compound & symmetry & case & method & remark & result & expt. \\
\hline
Ce$_2$OsIr$_3$Si$_4$ & No. 115 & - & PBE & - & volume 17.2 Å³ per atom & - \\
Na$_3$MoO$_3$F$_3$ & No. 146 & - & PBE & - & volume 13.9 Å³ per atom & volume = 13.31 Å³/atom (diffraction) \\
RbNa2AuO2 & Pnnm & - & r2SCANh & - & net magnetization 0.00 μ_B/atom & - \\
Ca$_3$YSb$_3$ & No. 5 & - & r2SCAN with spin-orbit coupling & - & r²SCAN spin-splitting energy ΔE at the CBM 6 meV; valley splitting Δ$_v$ of the valence band edge at the r²SCAN level 0.000 meV & - \\
YCu$_5$S$_4$ & No. 15 & ISPIN = 1 & PBE & - & enthalpy of formation -0.63 eV/atom & - \\
Eu$_2$NI & No. 166 & - & r²SCAN & - & calculated band gap E$_g$ 0.00 eV & - \\
K$_3$BiBr$_3$Cl$_3$ & No. 7 & - & r2SCAN with spin-orbit coupling & - & Rashba coupling strength α$_R$ at the bottom of the conduction band in r2SCAN 0.04 eV Å; valley splitting Δ$_v$ of the valence band edge at the r²SCAN level 0.000 meV & - \\
TaPb$_7$S$_2$ & No. 187 & - & r2SCAN+rVV10 & - & net magnetization 0.00 μ_B/atom & - \\
(NH$_4$)$_2$MnCl$_6$ & No. 87 & - & r2SCAN+rVV10 & - & maximum on-site magnetic moment 2.89 Bohr magnetons; magnetization 0.00 T; energy of the lowest non-ferromagnetic order relative to the ferromagnetic state -4 meV per magnetic atom & - \\
LuNiPb & No. 62 & - & r²SCAN & - & net magnetization 0.00 μ_B/atom & - \\
CsSnF$_5$ & No. 123 & - & PBE0 & - & volume 21.7 Å³ per atom & - \\
RbGe2Br3Cl2 & Ama2 & - & r2SCAN+rVV10 & - & density ρ 3.64 g/cc; atomization energy per atom 3.07 eV/atom & - \\
Tl2PdCl4 & P4/mmm & - & r2SCAN+rVV10 & - & volume 29.6 Å³ per atom & volume = 31.39 Å³/atom (diffraction) \\
Hf$_2$Re$_3$Pt & No. 194 & - & r²SCAN & - & enthalpy of formation -0.55 eV/atom & - \\
MnFe$_2$O$_4$ & No. 122 & - & r2SCAN+U & - & calculated smallest direct gap 2.55 eV & - \\
Rb$_2$LiGdCl$_6$ & No. 225 & - & r2SCAN+rVV10 & - & enthalpy of formation -2.46 eV/atom & - \\
Ta$_2$VPt & No. 40 & - & PBEsol & - & density ρ 15.93 g/cc; electronic density of states at the Fermi level N(E$_F$) 1.36 per eV per atom & - \\
Sr$_4$CuFe$_3$O$_{12}$ & No. 229 & - & r²SCAN & - & volume 11.2 Å³ per atom & - \\
NaLu2NbO6 & P21 & - & HSE06 & - & calculated band gap E$_g$ 5.51 eV & - \\
Dy$_2$S$_3$ & No. 148 & - & r²SCAN & 4f levels left out & calculated smallest direct gap 2.98 eV & Dy2S3 (γ, Th3P4-defect structure, I-43d): optical gap = 3.0 eV (optical absorption edge) \\
CsReF$_6$ & No. 2 & - & r²SCAN & - & maximum on-site magnetic moment 0.91 Bohr magnetons; magnetization 0.16 T; energy of the lowest non-ferromagnetic order relative to the ferromagnetic state 1 meV per magnetic atom & - \\
SrCuVS$_3$ & No. 63 & - & r²SCAN & - & volume 18.9 Å³ per atom & - \\
MgRh$_2$Cd & No. 225 & - & r²SCAN & - & net magnetization 0.00 μ_B/atom & - \\
CsNi$_3$In$_5$ & No. 191 & - & r²SCAN & - & calculated band gap E$_g$ 0.00 eV & - \\
YAlGeO5 & Pbam & - & r²SCAN & - & calculated smallest direct gap 4.99 eV & - \\
SrCrHO2 & P4/mmm & - & r2SCAN+U+rVV10 & - & net magnetization 0.00 μ_B/atom & - \\
SmAu2Ge2 & P4/nmm & - & r²SCAN & - & volume 20.3 Å³ per atom & - \\
CdS$_2$O$_7$ & No. 5 & - & r²SCAN & - & calculated band gap E$_g$ 4.83 eV & - \\
BaAg$_2$Si$_2$ & No. 139 & - & r²SCAN & - & enthalpy of formation -0.27 eV/atom & - \\
LiBa$_2$Cd & No. 225 & - & r²SCAN & - & density ρ 4.10 g/cc; energy relative to competing phases 31 meV/atom; atomization energy per atom 1.85 eV/atom; electronic density of states at the Fermi level N(E$_F$) 1.07 per eV per atom & - \\
BaNiGe & Pnma & - & PBE & - & calculated band gap E$_g$ 0.00 eV & - \\
Rb2Nb3Tc3Te6 & P-6 & - & PBEsol & - & calculated band gap E$_g$ 0.42 eV & - \\